PBE run on Os₂CrFeSb₆As₂ (Cm, #8) (remark: doubtful) finished: V/N = 21 Å3/atom
HSE06@PBE run on clinopyroxene MgGeO3 (C2/c), (001) surface, 5.1 Å film finished: EA = 3.3 eV
LDA run on Ca2Mg4AsBi3 (P3m1), In substituting for Mg (site 3 of 4), 8.33% In (remark: doubtful) finished: total spin moment per cell = 0.318 Bohr magnetons, maximum site-projected spin moment = 0.035 Bohr magnetons
r2SCAN+rVV10 run on MnRuP₂ (Pmc2₁, #26), (010) face, t_film = 12.2 Å finished: net magnetic moment μ = 0.5 μB/atom
PBE run on Cs₂Al₂S₃O (R3̄m, #166) finished: B_0 = 44 GPa
r²SCAN run on Al₅P₂As₃ (I4̄m2, #119) finished: m_h* (harmonic average over directions) = 0.305 m_e
HSE06@PBE run on alpha-cristobalite SiO₂ (P4₁2₁2, #92), (001) face, t_film = 5.2 Å finished: ionization energy = 9.0 eV; vs experiment: SiO2 (amorphous): ionisation energy = 9.4 eV
PBEsol run on beta-quartz-type BeF₂, Cu substitutional on Be (CuBe), 1 out of 9 finished: total spin moment per cell = 1 Bohr magnetons, maximum site-projected spin moment = 0.716 Bohr magnetons
MACE-MPA-0 (machine-learned potential) run on ScZnGaO₄ (R3m, #160), neutral O vacancy (VO) (next to 1 Ga and 3 Sc), 28-atom supercell, referenced to the pure elements finished: formation energy E_f = 5.7 eV
PET-OMat-S (machine-learned potential) run on antiferrodistortive SrTiO₃ finished: V/N = 12 Å3/atom; vs experiment: volume = 11.84 Å³/atom (diffraction)
PBEsol run on In₂GaAsSb₂ (Imm2, #44), (010) face, t_film = 8.6 Å finished: surface energy = 0.4 J/m²
PBE run on Ag₂CuSn (P2₁/m, #11), (010) face, t_film = 4.6 Å finished: near-Fermi-level density of states (DOS, window half-width ≈ 0.2 eV) = 0.490 states/eV per atom
PBE run on In₆PtGe₂O₉ (Fm3̄m, #225), neutral O vacancy (VO) (14-fold site), 36 atoms/cell (remark: doubtful) finished: total spin moment per cell = 0.109 Bohr magnetons, maximum site-projected spin moment = 0.004 Bohr magnetons
PBE run on A15 Nb₃Sn (Pm3̄n, #223), neutral C interstitial (Cᵢ), 32 atoms/cell (remark: doubtful) finished: near-Fermi-level density of states (DOS, window half-width ≈ 0.4 eV) = 0.895 states/eV per atom
RPBE run on HfTiO₄ (P2₁2₁2, #18), (010) face, t_film = 10.1 Å finished: ionization energy = 6.6 eV
PBEsol run on GeSi₂O₆ (C2, #5), neutral Si vacancy (VSi), 36 atoms/cell (remark: doubtful) finished: total spin moment per cell = 4 Bohr magnetons, maximum site-projected spin moment = 0.611 Bohr magnetons